First-principles data

We ran PBEsol on the (100) facet of TaMo$_{2}$ intermetallic [Fmmm] (6.3 Å film) and found that its work function is 4.00 eV.
We ran PBE on Pb substituting for Al in CdInAlO4 [R3m] (1 in 4) (remark: doubtful) and found that its net spin moment of the cell is 0.119 μB and its largest spin moment on one atom is 0.026 μB.
When Si$_{6}$ON$_{7}$ [P1] (middle pair) is calculated with PBEsol, the theoretical widest gap near the Fermi level is 1.554 eV and the theoretical gap between filled and empty levels is 1.554 eV.
When SnPbPCl [P2/m] is calculated with PET-OMAD-S (machine-learned potential), the elastic Debye temperature is 197.3 K.
When caesium hexafluorosilicate [Fm$\bar{3}$m] is calculated with r2SCAN+rVV10, the mean electron mass is 0.52 m_e.
When gold [Fm$\bar{3}$m] is calculated with PBEsol, the volume is 17.0 Å³/atom. Experimentally, it has a volume of 16.96 Å³/atom (diffraction).
We ran HSE06+D3(BJ) on a freestanding sheet of ordered Mg$_{0.5}$Zn$_{0.5}$Br$_{2}$ [P2/m] (1 layer) and found that its theoretical smallest direct gap is 4.955 eV.
We ran PBEsol on Cu on the Co site (CuCo) in TaCo$_{2}$Al intermetallic [P4/mmm] (12.5% Cu) and found that its density of states within about 0.4 eV of the Fermi level is 0.691 states/eV per atom.
When the (111) facet of L12 Fe$_{3}$Ge (4.1 Å film) is calculated with PBE (remark: doubtful: it includes the strain energy of another functional's geometry), the surface energy is 1.50 J/m2.
We ran r2SCAN on a (111)-oriented film of YIn$_{3}$ intermetallic (about 11 Å thick, with Pb for the outermost In) (remark: doubtful) and found that its density of states within about 0.2 eV of the Fermi level is 0.422 states/eV per atom.
When MnBiSbTe$_{4}$ [R3m] is calculated with SCAN (remark: doubtful: the gap is so narrow that the bands may be crossed or inverted), the theoretical band gap is 0.06 eV.
We ran SCAN on the (010) surface of In2Ga2AlAs5 [Cm] (6.2 Å film) (remark: doubtful: it includes the strain energy of another functional's geometry) and found that its surface energy is 0.71 J/m2.
When AgTeSe$_{2}$ [I4/mmm] is calculated with PBE (remark: doubtful: the cell and its end members may not have kept one structure), the energy of mixing from AgTe3 and AgSe3 in the Im-3m structure is -19.45 meV/atom.
We ran r2SCAN on the (11$\bar{2}$0) facet of R8 elemental silicon [R$\bar{3}$] (7.0 Å film, hydrogen-capped) and found that its electron affinity is 3.48 eV.
When ordered Hf$_{0.125}$Zr$_{0.875}$C [C2/m] is calculated with r2SCAN, the mean distance from C to its 6 nearest neighbours is 2.352 Å.
We ran PET-OMAD-S (machine-learned potential) on Pt$_{3}$Au$_{2}$Ag intermetallic [Amm2] (remark: without LO-TO splitting) and found that its top optical phonon is 181 cm-1.
We ran PBEsol on Ru$_{3}$Pt intermetallic [Imm2] and found that its energy of formation is 0.05 eV/atom.
We ran PBE on a neutral vacancy on the Ga sublattice (VGa) (site 1 of 2) in ordered In$_{0.5}$GaAl$_{0.5}$O$_{3}$ [Cm] (30-atom cell, from the pure elements) (remark: doubtful: it includes the strain energy of another functional's geometry) and found that its defect formation energy is 8.86 eV.
We ran PBE on ordered SnS$_{0.5}$Se$_{0.5}$ [Pmn2$_{1}$] and found that its theoretical band gap is 0.66 eV.
When the (111) facet of L12 TiZn$_{3}$ (6.7 Å film) is calculated with revPBE, the density of states within about 0.2 eV of the Fermi level is 1.039 states/eV per atom.
When Fe substituting for Nb in WNbS3Te [P3m1] (1 in 4) is calculated with vdW-DF (remark: doubtful), the density of states within about 0.4 eV of the Fermi level is 0.254 states/eV per atom.
When the (001) facet of cubic scandium dodecaboride (7.4 Å film) is calculated with PBEsol, the surface energy is 4.05 J/m2.
When MnFePtGa intermetallic [F$\bar{4}$3m] is calculated with MACE-MPA-0 (machine-learned potential) (remark: without LO-TO splitting), the top optical phonon is 221 cm-1.
We ran PBE+D3(BJ) on As on the S site (AsS) in demicheleite-(Cl) (bismuth sulfide chloride) (1 in 8) and found that its lattice constant a is 7.864 Å, its lattice constant b is 4.013 Å, its lattice constant c is 9.669 Å, its mean distance from the doped site to its 3 nearest neighbours is 2.813 Å and its change in volume per atom is 0.596 %.